Calculated properties

Compound & Symmetry & Case & Method & Result & experimental value \\
\hline
Sb & Pm-3m & at 4 GPa & r²SCAN & atomic volume 27.7 A^3/atom & Sb (Pm-3m) at ambient pressure: volume = 31.55 Å³/atom (diffraction) \\
K$_{2}$PbSnI$_{6}$ & P4/mmm & - & GGA-PBE & conduction-band effective mass 0.14 m_0 & - \\